First-principles data

Within rMS-RPBEl, TaCr2C2N (Amm2) is found to have a volume of 9.2 Å³/atom.
Nb2FeCa3O9 (P-3m1, trigonal) was studied in PBEsol, where its volume equals 12.2 Å³/atom.
SnZnCa (P63mc, hexagonal) (1.5 GPa) was studied in r²SCAN, where its volume equals 22.9 Å³/atom. In the lab, SnZnCa (P63mc) at ambient pressure shows a volume of 23.86 Å³/atom (diffraction).
Within r²SCAN+D3(BJ)-ATM, TiSiO4 (Pnc2) is found to have a volume of 8.8 Å³/atom.
Within PBEsol, SnPb4S3Se2 (Imm2, orthorhombic) (biaxial ε_∥ = -3%, (100) plane) is found to have a volume of 25.4 Å³/atom.
TiRuAl (Cmcm) was studied in r²SCAN+SOC, where its volume equals 15.2 Å³/atom.
Within HSE06, BiIn4Sb3 (I4mm, tetragonal) is found to have a volume of 29.5 Å³/atom.
Within SG4, TaPSe (Immm, orthorhombic) is found to have a volume of 16.9 Å³/atom.
Within optB88-vdW, Sr2Sn4Sb3As (Cm) is found to have a volume of 33.5 Å³/atom.
Within TPSS, FeB-type titanium monosilicide (Pnma, orthorhombic) is found to have a volume of 14.6 Å³/atom.
PdAuIn2 (P4/mmm) was studied in vdW-DF-cx, where its volume equals 18.9 Å³/atom.
Within HSE06, Cd2Hg2CaS5 (Imm2, orthorhombic) is found to have a volume of 26.7 Å³/atom.
NiZnLa2O6 (R-3, rhombohedral) was studied in r²SCAN, where its volume equals 11.5 Å³/atom.
pyrite-type PtSb2 (Pa-3) (-1.5% biaxial strain in the (001) plane) was studied in mBEEF, where its volume equals 21.7 Å³/atom. Measurements on unstrained PtSb2 (Pa-3) find a volume of 22.28 Å³/atom (diffraction).
HgCu2BrCl2I (P1, triclinic) (biaxial ε_∥ = -0.8%, (001) plane) was studied in HSE06, where its volume equals 28.4 Å³/atom.
MgBaSe2 (Pmmn, orthorhombic) was studied in HSE06, where its volume equals 28.8 Å³/atom.